Simulation summary

According to DFT (r2SCAN), the (1 1 0) surface of PdBi₃ in Im-3, no. 204 has a surface energy σ of 0.52 J/m2. According to DFT (r2SCAN), the (1 0 0) surface of ZrAl₂ in Cmmm, no. 65 has a surface energy σ of 1.47 J/m2. According to an estimate of Ce³⁺'s light (PBEsol ΔSCF and a learned potential's force constants, scaled to measurement), Rb₂Ba₂Ca₃H₁₂ in R-3, no. 148 has an est. Ce(III) 5d-to-4f transition energy in emission of 2.06 eV. According to DFT (r2SCAN), the (01-11) surface of Ba₂Mg₂Pd₃Ag₁₂ in R-3m, no. 166 has a surface energy σ of 0.90 J/m2. According to r2SCAN+U, CaBi₂O₄ in R-3m, no. 166 has a magnetic moment of 0.00 μ_B/atom. At the DFT (PBEsol) level, the (1 0 5) surface of LuIr₂B₂ in I4/mmm, no. 139 shows a workfunction of 3.73 eV. At the r2SCAN+U level, PbVO4 in I41/a shows a ρ of 7.13 g/cm^3, an energy relative to competing phases of 75 meV atom⁻¹ and a density of states at the Fermi energy of 0.19 per eV per atom. According to r2SCAN+rVV10, BeSi₂Te in R3m, no. 160 has an average volume per atom of 21.2 Å³ per atom. At the r2SCAN+rVV10, against HSE06's band edges level, substitutional lithium on the magnesium site in Mg₃Se₂S in P-3m1, no. 164 (remark: with a trapped carrier that spread in a larger cell) shows a dopant acceptor ionization energy EA − EV of 0.38 eV and a depth of the defect's deepest level from the nearer band edge of 0.38 eV. At the DFT (r2SCAN) level, Ga2Mo3O12 in R-3 shows an average volume per atom of 16.3 Å³ per atom. According to DFT (r2SCAN), the (0 0 1) surface of Hf₃Os₂Sn₂ in I4/mmm, no. 139 has a surface energy σ of 0.32 J/m2. At the the study of doping limits (r2SCAN, against HSE06's band edges) level, Cu₂SiO₃ in P4₁, no. 76 shows an EC − EF at the n-type doping limit of 1.39 eV and a p-type Fermi level limit above Ev of -0.18 eV.